DFT results

When Li₂MnSnSe₄ [I4̄] (+1.5% isotropic strain within the (110) plane) is calculated with r2SCAN, the volume is 26.0 Å³ per atom.
We ran r2SCAN on Ti₄PtGa [I422] (+1.6% isotropic strain within the (110) plane) and found that its volume is 16.8 Å³ per atom.
We ran PBEsol on TiCoNiAl [F4̄3m] (remark: doubtful) and found that its largest spin moment on one atom is 0.489 μB.
We ran r2SCAN on FeCoNi6B4 [Amm2] (at 4 GPa) and found that its lattice constant a is 4.149 Å, its lattice constant b is 7.079 Å, its lattice constant c is 6.962 Å, its density is 8.287 g/cm³, its mean distance to the nearest neighbour is 2.089 Å and its shortest distance from B to its first shell of neighbours is 2.029 Å.
When Ni₅Cu₂Al₇ [Cmmm] is calculated with r2SCAN (remark: doubtful: it includes the strain energy of another functional's geometry), the energy of formation is -0.57 eV per atom.
We ran r2SCAN on W₂CoNiSi₂ [R3̄m] and found that its energy of formation is 0.21 eV per atom.
When Mo₃RuIrPt [Amm2] (+1.2% uniaxial strain parallel to [001]) is calculated with r2SCAN, the volume is 14.9 Å³ per atom.
When TlS (thallium monosulfide) [I4/mcm] (same cell size and shape as TlSe) is calculated with r2SCAN (remark: without LO-TO splitting), the top optical phonon is 287 cm⁻¹.
When Sc₄In₂AlN₇ [I4mm] is calculated with r2SCAN, the density is 5.532 g/cm³, the mean distance to the nearest neighbour is 2.168 Å, the lattice constant a is 3.195 Å, the lattice constant c is 31.43 Å and the mean distance from the Al site to its 6 nearest neighbours is 2.186 Å.
When Al5WCo4 [P4/mmm] is calculated with PET-OMat-S (machine-learned potential), the elastic constant C44 is 134.0 GPa, the Poisson's ratio (Hill average) is 0.280, the longitudinal speed of sound in a polycrystal is 6.421 km/s, the transverse speed of sound in a polycrystal is 3.547 km/s and the elastic Debye temperature is 509.1 K.
When Sc₂TiN₃ [Cmcm] is calculated with HSE06 (remark: doubtful: it includes the strain energy of another functional's geometry), the energy of formation is -1.98 eV per atom.
When SrNi₂GaAl [I4̄m2] is calculated with MACE-MPA-0 (machine-learned potential), the shear modulus (Hill average) is 30.46 GPa, the Young's modulus (Hill average) is 79.27 GPa, the elastic constant C11 is 105.3 GPa, the elastic constant C12 is 41.02 GPa, the elastic constant C13 is 53.22 GPa and the elastic constant C33 is 92.72 GPa.
We ran PBEsol on ordered InP₀.₆As₀.₄ [C2] and found that its energy of formation is -0.20 eV per atom.
We ran PBEsol on Sr5Pt2Sn [I4/mcm] and found that its energy of formation is -0.69 eV per atom.
When Ce₂GeCl₂ [P3̄m1] (at 8 gigapascals) is calculated with rev-vdW-DF2, the density of states within about 0.2 eV of the Fermi level is 2.508 states/eV per atom, the spin polarisation near the Fermi level is 84.24 % and the largest spin moment on one atom is 0.762 μB.
We ran r2SCAN on Pb₅Bi₂O₂ [P4/mmm] (same cell size and shape as Ba₅Bi₂O₂) (remark: doubtful) and found that its density of states within about 0.2 eV of the Fermi level is 0.113 states/eV per atom.
When FeGaO3 [P63/mmc] is calculated with PBEsol, the largest spin moment on one atom is 4.049 μB and the median energy of the optical transitions is 4.016 eV. Experimentally, FeGaO3 (Pna21) has an ordered moment of 3.9 μB (for Fe, Fe1 site).
We ran r2SCAN+rVV10 on C₆H₈B₂O₄ [P1̄] (remark: doubtful: it includes the strain energy of another functional's geometry) and found that its energy of formation is -0.77 eV per atom.
When CaH₂ (calcium hydride) [Fm3̄m] is calculated with SevenNet-l3i5 (machine-learned potential), the energy relative to the P63/mmc structure is -83.43 meV/atom.
When WAlO₄ [Cmmm] (-1.5% uniaxial strain parallel to [010]) is calculated with r2SCAN, the lattice constant a is 6.334 Å, the lattice constant b is 6.536 Å, the lattice constant c is 2.846 Å, the density is 7.746 g/cm³, the mean distance to the nearest neighbour is 1.882 Å and the shortest distance from Al to its first shell of neighbours is 1.862 Å. Measurements on unstrained WAlO4 (C2/m) find a density of 7.69 g/cm³ (single crystal).
When Sr₂Ti₂Sb₂OF₂ [I4/mmm] is calculated with r2SCAN+SOC, the density of states within about 0.2 eV of the Fermi level is 0.405 states/eV per atom.
We ran r2SCAN on ScTiPbN [P6₃mc] and found that its density is 8.054 g/cm³ and its mean distance to the nearest neighbour is 2.378 Å.
When PtZn₇Cd [Fmm2] is calculated with WC, the density of states within about 0.2 eV of the Fermi level is 0.234 states/eV per atom.
We ran BEEF-vdW on PbSi₆CGe₆ [Cm] (-0.5% isotropic strain within the (001) plane) and found that its volume is 21.0 Å³ per atom.